crystal; space group; system; theory; result; measured
MnCoPtGe; F-43m; -; r²SCAN; "maximum local moment m_max 3.84 μ_B; Js 1.27 T; magnitude of the spin polarization at the Fermi level 100 %; lowest energy among non-FM spin configurations, referenced to FM 161.7 meV per magnetic atom"; -
AuIrTa3V3; No. 146; -; r²SCAN; "maximum local moment m_max 0.68 μ_B; Js 0.06 T; magnitude of the spin polarization at the Fermi level 19 %; lowest energy among non-FM spin configurations, referenced to FM -4.9 meV per magnetic atom"; -
LiLuO2; No. 166; -; r²SCAN; theoretical electronic band gap 4.71 eV; -
Al2F9K3; No. 160; -; HSE06; theoretical Eg^dir 9.43 eV; -
AlCaI2Te; No. 156; NSP calculation; r2SCAN+rVV10; cell volume per atom 36.0 Å^3/atom; -
AuNTi3; No. 63; -; PBEsol; net spin moment 0.00 μ_B/atom; -
Au2CdSn7; R3m; -; r²SCAN; E_f -0.05 eV atom⁻¹; -
NiReSbO6; P42nm; -; r²SCAN; "maximum local moment m_max 1.60 μ_B; Js 0.00 T; magnitude of the spin polarization at the Fermi level 41 %"; -
Ba3N2O6Zr3; No. 12; -; HSE06; theoretical electronic band gap 3.32 eV; -
F12Pd3Rb2; No. 81; -; r²SCAN; net spin moment 0.00 μ_B/atom; -
GaLiS2; No. 122; -; DD-RSH-CAM with spin-orbit coupling; theoretical electronic band gap 4.97 eV; GaLiS2 (orthorhombic Pna21): band gap = 4.15 eV (single crystal, optical absorption)
Fe3O12V5; No. 146; -; r2SCAN+U; E_f -2.21 eV atom⁻¹; -
NaVBr3; Cmcm; -; r2SCAN+rVV10; "maximum local moment m_max 2.47 μ_B; Js 0.00 T; lowest energy among non-FM spin configurations, referenced to FM -135.7 meV per magnetic atom"; -
CsCrICl2; Fmmm; -; r2SCAN+rVV10; E_f -1.56 eV atom⁻¹; -
ISbSe; No. 62; -; r²SCAN; ε∞ (r2SCAN) 9.79; -
Co3Fe5Sc4; No. 3; -; PBE; E_f -0.32 eV atom⁻¹; -
NiSb3Ti5; No. 193; -; r²SCAN; "density 7.06 g cm⁻³; energy relative to the most stable decomposition products 4 meV atom⁻¹; cohesive energy Ec 4.54 eV atom⁻¹; density of states at the Fermi energy 0.65 per eV per atom"; -
BaCuLaSe3; No. 63; -; PBE; net spin moment 0.00 μ_B/atom; -
As2FeV; No. 26; -; r²SCAN; "density 6.87 g cm⁻³; energy relative to the most stable decomposition products 37 meV atom⁻¹; cohesive energy Ec 4.11 eV atom⁻¹; density of states at the Fermi energy 0.40 per eV per atom"; -
AgBiS2; Fd-3m; temperature: 300; PET-OMAD, anharmonic (SCPH), static frequency at 300 K (on a structure that the potential relaxed and DFT didn't); static SCPH frequency of the lowest zone-center optical mode at 300 K using an MLIP 35 cm⁻¹; -
Bi2I5La; No. 11; -; r2SCAN+rVV10; E_f -1.03 eV atom⁻¹; -
Ag2Ba2Pd15; No. 166; -; r²SCAN; "density 10.18 g cm⁻³; energy relative to the most stable decomposition products 11 meV atom⁻¹; cohesive energy Ec 3.99 eV atom⁻¹; density of states at the Fermi energy 0.99 per eV per atom"; -
LuMn4Al8; I4/mmm; -; r²SCAN; "maximum local moment m_max 2.67 μ_B; Js 0.00 T; magnitude of the spin polarization at the Fermi level 0.0 %; lowest energy among non-FM spin configurations, referenced to FM -31 meV per magnetic atom"; -
N2Sr; No. 139; -; HSE06; theoretical electronic band gap 0.92 eV; -
CoGa8W; No. 221; -; r²SCAN; cell volume per atom 18.0 Å^3/atom; -
La2Ni5Os2B6; C2/m; -; PBE; "density 8.93 g cm⁻³; energy relative to the most stable decomposition products 156 meV atom⁻¹; cohesive energy Ec 6.06 eV atom⁻¹; density of states at the Fermi energy 0.51 per eV per atom"; -
Bi2I3InO3; No. 59; -; HSE06; theoretical Eg^dir 2.29 eV; -
LiRb2Sb; No. 225; NSP calculation; r2SCAN+rVV10; "density 3.18 g cm⁻³; cohesive energy Ec 1.76 eV atom⁻¹"; -
IrOF4; C2221; -; r2SCAN+rVV10; theoretical Eg^dir 0.68 eV; -
Cs2Co2O5; R32; -; r2SCAN+U; "density 3.84 g cm⁻³; energy relative to the most stable decomposition products 82 meV atom⁻¹"; -
AuInSe2; No. 113; -; r2SCAN+rVV10; "density 7.27 g cm⁻³; energy relative to the most stable decomposition products 23 meV atom⁻¹; cohesive energy Ec 3.39 eV atom⁻¹"; -
BaF2SSr; No. 129; -; HSE06; theoretical Eg^dir 4.34 eV; -